Calculated properties

orthorhombic CaSnO₃ by DFT (r2SCAN) => position of the hole polaron level relative to the valence band edge 1.68 eV, STH binding energy 0.582 eV
orthorhombic KBaAsO₄ (space group Pnma, No. 62), (210) face by r²SCAN+rVV10 => surface energy γ 0.65 J/m²
tetragonal LuHfIr₂ (space group P4/mmm, No. 123) by DFT (r2SCAN) => mean atomic volume 18.1 Å3/atom
orthorhombic BaSi₂O₂N₂ (space group Pbcn, No. 60) by r²SCAN+rVV10 => ΔEf -2.35 eV atom⁻¹
tetragonal ZnIn₂SnSb₄ (space group I4̄2m, No. 121), (102) face by DFT (r2SCAN) (remark: on (102), next to Sb and Sn) => dissociative adsorption barrier of gas-phase H₂ (r2SCAN) 0.814 eV, r²SCAN co-adsorption energy of adjacent H₂ fragments -0.22 eV, r2SCAN TS energy for H₂ dissociation relative to the gas-phase molecule and clean surface 0.81 eV
Ba3FeNb2O9 (space group P-3m1), (110) surface by DFT (r2SCAN) => surface energy γ 1.01 J/m²
monoclinic ZrTiTe₄ (space group P2/m, No. 10) by r²SCAN+D4 => bulk modulus B0 26 GPa
orthorhombic LiCaBi (space group Pnma, No. 62) by r²SCAN+rVV10 => ΔEf -0.97 eV atom⁻¹
tetragonal Ca₄Hg₃Sb (space group I4/mmm, No. 139) by DFT (r2SCAN) => rigidity modulus 23 GPa, Young's modulus of elasticity 59 GPa
Ti4GeSi7 (space group I212121), interstitial He by DFT (r2SCAN) => binding energy (BE) of one additional He atom -3.78 eV, excess volume of the cell with one added He atom over the pristine cell 9.4 Å3, total magnetic moment of the cell with one extra He atom relative to the pristine cell 0.00 μ_B
monoclinic NpNbO₄ (space group C2/c, No. 15) by the free ion's multiplets => effective magnetic moment of the free f ion at 300 K 2.9 μ_B
monoclinic Sr₂₃BeHf₄O₃₂ (space group Cm, No. 8) by DFT (PBEsol) => net magnetic moment μ 0.00 Bohr magnetons per atom
tetragonal K₂BeGeTe₄ (space group I4̄2m, No. 121) by r²SCAN+rVV10 => net magnetic moment μ 0.00 Bohr magnetons per atom
D019 WIr3 (space group P63/mmc), (0001) surface by DFT (PBEsol) => vacuum work function 5.48 eV
hexagonal Li₂Ba₅W₃O₁₅ (space group P6₃mc, No. 186) by DFT (r2SCAN) => net magnetic moment μ 0.00 Bohr magnetons per atom
tetragonal Ta₄W (space group I4/m, No. 87), (100) face by DFT (PBEsol) => surface energy γ 2.99 J/m²
Pd4PbGeAs2 (space group Pm) by r²SCAN+rVV10 => ΔEf -0.31 eV atom⁻¹
Sc6AsS3 (space group P21/m) by DFT (r2SCAN) => rigidity modulus 49 GPa, Young's modulus of elasticity 125 GPa
La3BiTe2 (space group Cmmm) by r²SCAN+rVV10 => rigidity modulus 30 GPa, Young's modulus of elasticity 76 GPa
tetragonal Au₃AsS₄ (space group I4̄2m, No. 121), (102) face by DFT (r2SCAN) (remark: perhaps lowered by a distortion) => surface energy γ 0.02 J/m²
TlInS₂-III (space group P6₃/mmc, No. 194), (101̄0) face by r²SCAN+rVV10 => ionisation energy I at the semilocal level 4.50 eV, electron affinity χ from a semilocal functional 4.05 eV
In2AlN3 (space group Cmc21), interstitial P by DFT (r2SCAN) => binding energy (BE) of one additional P atom -4.45 eV, excess volume of the cell with one added P atom over the pristine cell 21.2 Å3, total magnetic moment of the cell with one extra P atom relative to the pristine cell 1 μ_B
monoclinic SrAl₂O₄ (space group C2, No. 5) by hybrid DFT (HSE06) => calculated band-gap energy 5.97 eV [measured: SrAl2O4 (P21): band gap = 6.5 eV]
rhombohedral KYTe₂ (space group R3̄m, No. 166), (101̄4) face by DFT (r2SCAN) => VBM depth below vacuum 4.79 eV
In3AsP2 (space group Cc) by hybrid DFT (HSE06) => calculated band-gap energy 1.07 eV
orthorhombic K₂SiP₂ (space group Ibam, No. 72) by hybrid DFT (HSE06) => ΔEf -0.55 eV atom⁻¹
CuPt-ordered GaAlAs2 (space group R3m), (11-20) surface by the study of adsorption in HSE06 (starting from r²SCAN+rVV10's structures) => Ead of H using HSE06 0.73 eV
monoclinic PrMnO₄ (space group P2₁/c, No. 14) by hybrid DFT (HSE06) (remark: 4f levels left out) => calculated direct band gap 2.97 eV
Fe13Sb3 (space group Pm-3m) by DFT (r2SCAN) => ΔEf 0.09 eV atom⁻¹
SnGe2O6 (space group C2/c) by Slack's formula on r²SCAN's elastic constants => phonon thermal conductivity at T = 300 K (Slack model) 6.3 W/m·K
monoclinic Dy₂Pt₉Ge₃ (space group C2/c, No. 15), (100) face by the study of adsorption in BEEF-vdW (on RPBE's structures) => BEEF-vdW ensemble uncertainty in the O adsorption energy 0.24 eV, standard deviation σ_BEEF of the binding energy of adsorbed CO 0.15 eV, σ_BEEF-vdW(ΔE_ads(O) − ΔE_ads(CO)) 0.33 eV
monoclinic Sc₃AsTe (space group P2₁/m, No. 11) by PBEsol, harmonic => lowest Γ-point optical phonon frequency (PBEsol, negative if imaginary) 78 cm^-1, highest Γ-point phonon frequency without LO-TO splitting (PBEsol) 278 cm^-1, lowest cell-doubling zone-boundary phonon frequency from PBEsol (imaginary frequencies given as negative) 33 cm^-1, largest imaginary phonon frequency from PBEsol (shown as negative, 0 if none) 0 cm^-1, maximum lattice vibrational frequency at the PBEsol level 282 cm^-1, average phonon frequency (PBEsol) 169 cm^-1